Computed values

r²SCAN gives ErPSe4 (P-1, triclinic) a bulk elastic modulus of 14 GPa. r2SCAN+U+rVV10 predicts that VMoO5 (P4/n) has a volume per atom of 13 A^3/atom. Experimentally, it has a volume of 13.30 Å³/atom (diffraction). diffusion Monte Carlo on cohesion (with LDA's fixed nodes, against r2SCAN+rVV10) gives NaBaI3 (P21/c, monoclinic) a cohesive energy correction ΔE_coh from diffusion quantum Monte Carlo of -0.11 eV atom⁻¹. TASK predicts that LiBa2GaS4 (P21/m) has a calculated E_g,dir^TASK − E_g,fund^TASK of 0.14 eV.